When ZrNiSn (F-43m) is measured, the smallest direct gap is 1.0 eV (half-Heusler, single crystal, optical reflectivity with Kramers-Kronig analysis). G0W0 from r²SCAN gives half-Heusler ZrNiSn (F4̄3m, cubic) (geometry optimized with r2SCAN) a calculated least direct gap of 1.30 eV. In the lab, CuI (F-43m) shows a band gap of 2.95 eV. G0W0 from PBE predicts that γ-CuI (geometry optimized at the r²SCAN+rVV10 level) has a calculated least direct gap of 2.81 eV. HSE06 gives Tl₂Fe₂Cl₇ (Cm, monoclinic) a calculated least direct gap of 2.40 eV and a calculated band gap with spin-orbit coupling of 2.37 eV. When Sm2Ti2O5S2 (I4/mmm) is measured, the band gap is 2.13 eV. G0W0 from HSE06 predicts that Sm₂Ti₂O₅S₂ (I4/mmm, tetragonal) (geometry optimized with r2SCAN) (remark: 4f levels left out) has a calculated least direct gap of 2.50 eV.